DFT results

[r2SCAN meta-GGA] Pr2Co2Al in Immm (remark: 4f moments left out): maximum local magnetic moment = 1.53 μB, spontaneous magnetization = 0.26 T, magnitude of the spin polarization at the Fermi level = 5 %, energy of the lowest non-ferromagnetic order relative to the ferromagnetic state = 20 meV per magnetic atom
[r2SCAN+rVV10] Ti2CuSb3 in P-4m2 (remark: the magnetic order is undecided): maximum local magnetic moment = 0.18 μB, spontaneous magnetization = 0.05 T, magnitude of the spin polarization at the Fermi level = 13 %
[r2SCAN+rVV10] Hg7Cd24MoTe32 in P-42m: maximum local magnetic moment = 2.72 μB, spontaneous magnetization = 0.00 T, energy of the lowest non-ferromagnetic order relative to the ferromagnetic state = -1 meV per magnetic atom
[revTPSS] Heusler Fe2MnAl in Fm-3m: maximum local magnetic moment = 2.11 μB, spontaneous magnetization = 0.00 T, energy of the lowest non-ferromagnetic order relative to the ferromagnetic state = -53 meV per magnetic atom [measured: saturation moment per atom = 0.395 μB (magnetization)]
[r2SCAN meta-GGA] YCoGa in Pnma: maximum local magnetic moment = 1.48 μB, spontaneous magnetization = 0.00 T, magnitude of the spin polarization at the Fermi level = 0.00 %, energy of the lowest non-ferromagnetic order relative to the ferromagnetic state = -90 meV per magnetic atom
[r2SCAN+U+rVV10] vanadium dioxide(B) in C2/m: maximum local magnetic moment = 1.05 μB, spontaneous magnetization = 0.34 T, magnitude of the spin polarization at the Fermi level = 100 %, energy of the lowest non-ferromagnetic order relative to the ferromagnetic state = 7 meV per magnetic atom
[r2SCAN meta-GGA] Y2Rh in I4/mcm (remark: the magnetic order is undecided): maximum local magnetic moment = 0.10 μB, spontaneous magnetization = 0.07 T, magnitude of the spin polarization at the Fermi level = 23 %, energy of the lowest non-ferromagnetic order relative to the ferromagnetic state = 2 meV per magnetic atom
[r2SCAN+U] K3MnV2O8 in C2/m: maximum local magnetic moment = 3.30 μB, spontaneous magnetization = 0.00 T, energy of the lowest non-ferromagnetic order relative to the ferromagnetic state = -5 meV per magnetic atom